PBEsol run on ZrTiVN3 (P3m1) finished: lattice parameter along the a axis = 3.037 angstrom, c-axis lattice parameter = 7.377 angstrom, theoretical density = 6.538 g cm⁻³, ⟨d_NN⟩ = 2.117 angstrom, minimum interatomic distance = 2.078 angstrom
r²SCAN run on TaNbW5Mo (R3m), neutral vacant W site (next to 1 Mo, 1 Nb, 3 Ta and 9 W), 32-atom cell finished: density of states within about 0.4 eV of the Fermi energy = 0.528 states/eV per atom
PBEsol run on TiV2MoSi8 (Pmm2) finished: calculated E_gap = 0.00 eV
r²SCAN run on In2AlP2Sb (Imm2), (010) surface, 6.4 Å film finished: E_vac − E_CBM = 4.71 eV
PBE+D3(BJ) run on WTeSe (Pm), sheet, 1 layer finished: ΔH_f = -0.15 eV atom⁻¹
PET-MAD-S 1.6 (machine-learned potential) run on hexagonal cesium cadmium tribromide finished: mean atomic volume = 35.1 Å³ per atom [experimental value: CsCdBr3 (P63mc): volume 34.87 Å³/atom (293 K, diffraction)]
MS2 run on HfSnSi2O8 (I-4m2) finished: direction-averaged hole mass m_h (harmonic mean) = 2.278 m0
r2SCAN+rVV10 run on TiPtSTe3 (Pm), sheet, 2 layers (remark: doubtful) finished: E_vac − E_F = 4.53 eV